Simulation summary

With PET-MAD-S 1.6+D3(BJ) (machine-learned potential), we obtain for ordered Mg₀.₅Zn₀.₅Se (space group P3m1, No. 156) a shear modulus (VRH average) of 21.36 GPa, an E_Hill of 56.71 GPa, a c11 of 85.12 GPa, a c12 of 41.24 GPa, a c13 of 35.19 GPa and a c33 of 99.95 GPa.
With DFT-r2SCAN, we obtain for MgGeN₂ (space group P3m1, No. 156) a shear modulus (VRH average) of 79.41 GPa, an E_Hill of 202.3 GPa, a c11 of 277.3 GPa, a c12 of 104.1 GPa and a c13 of 71.27 GPa.
With MACE-MPA-0 (machine-learned potential), we obtain for the platinum antimonide PtSb (space group P6₃/mmc, No. 194) (lattice fixed to that of NiSb) a shear modulus (VRH average) of 52.56 GPa, an E_Hill of 148.9 GPa, a c11 of 335.8 GPa, a c12 of 296.7 GPa, a c13 of 214.4 GPa and a c33 of 570.4 GPa.
Calculations on LaSnPb₂ intermetallic (space group P4/mmm, No. 123) with DFT (LDA) yield a shear modulus (VRH average) of 28.81 GPa, an E_Hill of 74.98 GPa, a maximum phonon frequency at Γ (simulation cell) of 133.1 cm^-1, an enthalpy of mixing ΔH_mix from the Pm-3m end members LaPb₃ and LaSn₃ of 5.901 meV/atom, a Poisson's ratio (Hill) of 0.301 and an aggregate compressional wave velocity VP of 3.155 km s⁻¹.
With DFT-PBEsol, we obtain for MgZnTe2 (space group P3m1) a shear modulus (VRH average) of 15.47 GPa, an E_Hill of 41.30 GPa, a c11 of 63.52 GPa, a c12 of 31.76 GPa and a c13 of 27.04 GPa.
With DFT-PBEsol, we obtain for K3NaMg4Sb4 (space group I4mm) a shear modulus (VRH average) of 14.59 GPa, an E_Hill of 36.54 GPa, a maximum phonon frequency at Γ (simulation cell) of 275.5 cm^-1, an enthalpy of mixing ΔH_mix from the P4/nmm end members NaMgSb and KMgSb of 7.185 meV/atom, a Poisson's ratio (Hill) of 0.252 and an aggregate compressional wave velocity VP of 3.653 km s⁻¹.
Calculations on rutile-type SiO₂ with DFT-PBEsol yield a shear modulus (VRH average) of 209.7 GPa, an E_Hill of 507.6 GPa, a c11 of 419.4 GPa, a c12 of 196.3 GPa, a c13 of 186.3 GPa and a c33 of 715.5 GPa. When SiO2 (P42/mnm) is measured, the shear modulus is 220 GPa (stishovite), the Young's modulus is 536.2 GPa (stishovite), the C11 is 453 GPa (stishovite (rutile structure), 298 K), the C12 is 211 GPa (stishovite (rutile structure), 298 K), the C13 is 192 GPa (single crystal, Brillouin scattering) and the C33 is 776 GPa (stishovite (rutile structure), 298 K).
Calculations on zinc-blende GaSb (space group F-43m) (-2.4% biaxial strain in the (001) plane) with DFT-PBEsol yield a shear modulus (VRH average) of 31.06 GPa, an E_Hill of 79.21 GPa, a strain-induced change in total energy of 9.396 meV/atom, a mean in-plane stress σ∥ (positive = tensile) of -2.212 GPa, a Poisson's ratio (Hill) of 0.275 and an aggregate compressional wave velocity VP of 4.180 km s⁻¹. When unstrained GaSb (F-43m) is measured, the shear modulus is 34.2 GPa (isotropic average of measured elastic constants), the Young's modulus is 85 GPa (polycrystal, 298 K) and the longitudinal speed of sound is 4.26 km/s (298 K). When unstrained GaSb (zincblende, F-43m) is measured, the Poisson's ratio is 0.31.
With DFT-PBEsol, we obtain for rock-salt BaTe (space group Fm-3m) a shear modulus (VRH average) of 17.80 GPa, an E_Hill of 45.07 GPa, a c11 of 78.29 GPa, a c12 of 8.99 GPa and a c44 of 11.01 GPa.
Calculations on ZrSiC₂ (space group R3m, No. 160) with PET-OMat-S (machine-learned potential) (remark: doubtful: the cell is unstable against strain in DFT) yield a shear modulus (VRH average) of 54.07 GPa, an E_Hill of 145.1 GPa, a c11 of 262.9 GPa, a c12 of 81.48 GPa, a c13 of 90.28 GPa and a c33 of 335.3 GPa.
Calculations on MoCo2Al (space group P4/mmm) with SevenNet-0 (machine-learned potential) yield a shear modulus (VRH average) of 40.15 GPa, an E_Hill of 109.9 GPa, a c11 of 173.4 GPa, a c12 of 94.74 GPa, a c13 of 130.7 GPa and a c33 of 238.0 GPa.
Calculations on the lithium thallium selenide LiTlSe₂ (space group I-42d, No. 122) with PET-OMAD-S (machine-learned potential) yield a shear modulus (VRH average) of 12.00 GPa, an E_Hill of 31.76 GPa, a c11 of 37.17 GPa, a c12 of 23.87 GPa, a c13 of 26.10 GPa and a c33 of 45.85 GPa.
With DFT-PBE, we obtain for rock-salt RbI (space group Fm-3m, No. 225) a shear modulus (VRH average) of 4.84 GPa, an E_Hill of 12.38 GPa, a c11 of 21.77 GPa, a c12 of 3.20 GPa and a c44 of 3.02 GPa. In the lab, it shows a shear modulus of 5.03 GPa (NaCl structure, polycrystal, 298 K, Voigt-Reuss-Hill average of single-crystal constants, from single-crystal elastic constants), a Young's modulus of 13 GPa (polycrystal, 298 K), a C11 of 25.6 GPa (rock-salt, single crystal, 300 K), a C12 of 3.82 GPa (cubic, single crystal, 300 K) and a C44 of 2.87 GPa (single crystal, 300 K).
Calculations on alpha-LiAlO2 (space group R-3m) with DFT-PBEsol yield a shear modulus (VRH average) of 107.2 GPa, an E_Hill of 259.0 GPa, a c11 of 411.9 GPa, a c12 of 88.48 GPa and a c13 of 30.71 GPa.
Calculations on CoCuAl₃ intermetallic (space group P3m1, No. 156) with EAM (force field) yield a shear modulus (VRH average) of 15.61 GPa, an E_Hill of 44.26 GPa, a c11 of 112.9 GPa, a c12 of 97.32 GPa, a c13 of 64.93 GPa and a c33 of 128.4 GPa.
With PET-MAD-S 1.6 (machine-learned potential), we obtain for the indium gold antimonide InAu₂Sb (space group P-6m2, No. 187) a shear modulus (VRH average) of 24.86 GPa, an E_Hill of 67.89 GPa, a c11 of 115.4 GPa, a c12 of 79.72 GPa, a c13 of 56.41 GPa and a c33 of 140.5 GPa.
With DFT (LDA), we obtain for rock-salt BaO (space group Fm-3m, No. 225) a shear modulus (VRH average) of 40.71 GPa, an E_Hill of 105.5 GPa, a c11 of 156.2 GPa, a c12 of 51.37 GPa and a c44 of 34.35 GPa. Experimentally, it has a shear modulus of 36.7 GPa (rock salt, 280 K, adiabatic, Hill average of single-crystal constants, ultrasonic pulse), a C11 of 125.7 GPa (single crystal, 293 K, ultrasonic), a C12 of 48.1 GPa (single crystal, 293 K, ultrasonic) and a C44 of 35.5 GPa (single crystal, 293 K, ultrasonic).
Calculations on ordered NaI₀.₇₅Br₀.₂₅ (space group Pm-3m, No. 221) with DFT (LDA) yield a shear modulus (VRH average) of 11.31 GPa, an E_Hill of 29.00 GPa, a maximum phonon frequency at Γ (simulation cell) of 159.6 cm^-1, an enthalpy of mixing ΔH_mix from the Fm-3m end members NaI and NaBr of 16.62 meV/atom, a Poisson's ratio (Hill) of 0.282 and an aggregate compressional wave velocity VP of 3.079 km s⁻¹.
With PET-OMAD-S (machine-learned potential), we obtain for Rh a shear modulus (VRH average) of 177.8 GPa, an E_Hill of 438.9 GPa, a c11 of 472.7 GPa, a c12 of 176.0 GPa, a c44 of 200.7 GPa and a maximum phonon frequency at Γ (simulation cell) of 225.4 cm^-1. Experimentally, Rh (Fm-3m) has a shear modulus of 153 GPa, a Young's modulus of 379 GPa (293 K, low reliability), a C11 of 413 GPa (fcc, 300 K), a C12 of 194 GPa (fcc, 300 K) and a C44 of 184 GPa (single crystal).
With DFT-PBEsol, we obtain for the lithium hydride LiH (space group Fm-3m, No. 225) a shear modulus (VRH average) of 45.10 GPa, an E_Hill of 96.67 GPa, a c11 of 91.75 GPa, a c12 of 10.57 GPa, a c44 of 48.38 GPa and a Poisson's ratio (Hill) of 0.072. Experiment gives it a shear modulus of 35.6 GPa (powder, ultrasonic pulse-echo), a Young's modulus of 78.1 GPa (polycrystal, 298 K, 6Li isotope, ultrasound), a C11 of 63.6 GPa (single crystal, ultrasonic sound velocity), a C12 of 15.4 GPa (single crystal, 298 K, 7Li isotope, adiabatic), a C44 of 46.37 GPa (B1, single crystal, 298 K) and a Poisson's ratio of 0.106 (isotropic average of measured elastic constants).
Calculations on ordered Ga₀.₂₅Al₀.₇₅N (space group I-42m, No. 121) with DFT-PBEsol yield a shear modulus (VRH average) of 115.8 GPa, an E_Hill of 290.8 GPa, a c11 of 283.4 GPa, a c12 of 155.3 GPa and a c13 of 155.2 GPa.
With DFT-PBEsol, we obtain for ordered CdTe₀.₇₅S₀.₂₅ (space group P-43m, No. 215) a shear modulus (VRH average) of 14.60 GPa, an E_Hill of 39.60 GPa, a maximum phonon frequency at Γ (simulation cell) of 239.5 cm^-1, an enthalpy of mixing ΔH_mix from the F-43m end members CdTe and CdS of 25.75 meV/atom, a Poisson's ratio (Hill) of 0.356 and an aggregate compressional wave velocity VP of 3.393 km s⁻¹.
With rev-vdW-DF2, we obtain for ordered GeS₀.₅Te₀.₅ (space group R3m, No. 160) (biaxially strained by +0.5% in the (0001) plane) a shear modulus (VRH average) of 21.78 GPa, an E_Hill of 55.06 GPa, a c11 of 97.50 GPa, a c12 of 26.66 GPa and a c13 of 23.21 GPa.
Calculations on zinc-blende BP (P = 20 GPa) with DFT-PBEsol yield a shear modulus (VRH average) of 185.0 GPa, an E_Hill of 441.7 GPa, a c11 of 430.2 GPa, a c12 of 145.5 GPa and a c44 of 220.5 GPa. In experiments on BP (F-43m) at ambient pressure, the shear modulus is 136 GPa, the Young's modulus is 324 GPa, the C11 is 315 GPa (293 K) and the C12 is 100 GPa (293 K). In experiments on BP (zincblende, F-43m) at ambient pressure, the C44 is 160 GPa (298 K, Brillouin scattering).
Calculations on AgRh₃ intermetallic (space group Pm-3m, No. 221) with PET-OMAD-S (machine-learned potential) yield a shear modulus (VRH average) of 98.81 GPa, an E_Hill of 259.4 GPa, a maximum phonon frequency at Γ (simulation cell) of 231.9 cm^-1, a mixing enthalpy (reference states: Rh and Ag, both in space group Fm-3m) of 303.1 meV/atom, a Poisson's ratio (Hill) of 0.313 and an aggregate compressional wave velocity VP of 5.452 km s⁻¹.
With MACE-MPA-0 (machine-learned potential), we obtain for ordered Ta₀.₅Nb₀.₅Mo (space group Fm-3m, No. 225) a shear modulus (VRH average) of 75.19 GPa, an E_Hill of 205.9 GPa, a c11 of 468.9 GPa, a c12 of 159.6 GPa, a c44 of 44.27 GPa and a Poisson's ratio (Hill) of 0.369.
With PET-OMAD-S (machine-learned potential), we obtain for Heusler ScPd₂Al (space group Fm-3m, No. 225) a shear modulus (VRH average) of 34.75 GPa, an E_Hill of 95.90 GPa, a c11 of 162.4 GPa, a c12 of 118.2 GPa, a c44 of 47.08 GPa and a Poisson's ratio (Hill) of 0.380.
With DFT-PBEsol, we obtain for rock-salt RbF (space group Fm-3m, No. 225) (P = 1 GPa) a shear modulus (VRH average) of 15.27 GPa, an E_Hill of 39.89 GPa, a c11 of 71.76 GPa, a c12 of 15.48 GPa and a c44 of 9.89 GPa. When RbF (NaCl structure, Fm-3m) at ambient pressure is measured, the Young's modulus is 33.35 GPa (polycrystal, 298 K, Voigt-Reuss-Hill average of single-crystal constants, from single-crystal elastic constants). When RbF (NaCl type, Fm-3m) at ambient pressure is measured, the C12 is 14 GPa (single crystal, 298 K) and the C44 is 9.3 GPa (single crystal, 298 K). When RbF (rock salt, Fm-3m) at ambient pressure is measured, the C11 is 57 GPa (single crystal). When RbF (rocksalt, Fm-3m) at ambient pressure is measured, the shear modulus is 13 GPa.
Calculations on Ba₂AsCl (space group R-3m, No. 166) with DFT-PBEsol yield a shear modulus (VRH average) of 16.23 GPa, an E_Hill of 40.89 GPa, a c11 of 56.97 GPa, a c12 of 18.90 GPa and a c13 of 19.79 GPa.
With DFT (LDA), we obtain for B₂NP (space group P3m1, No. 156) a shear modulus (VRH average) of 197.3 GPa, an E_Hill of 461.0 GPa, a c11 of 475.3 GPa, a c12 of 93.82 GPa, a c13 of 68.80 GPa and a c33 of 692.0 GPa.
Calculations on zircon-type ScPO₄ (space group I4₁/amd, No. 141) with DFT-PBEsol yield a shear modulus (VRH average) of 84.94 GPa, an E_Hill of 217.9 GPa, a c11 of 291.5 GPa, a c12 of 44.29 GPa, a c13 of 120.2 GPa and a c33 of 403.1 GPa.
With MACE-MPA-0 (machine-learned potential), we obtain for TaTiW₂ intermetallic (space group P4/mmm, No. 123) a shear modulus (VRH average) of 63.06 GPa, an E_Hill of 171.5 GPa, a c11 of 286.1 GPa, a c12 of 178.8 GPa, a c13 of 151.9 GPa and a c33 of 300.5 GPa.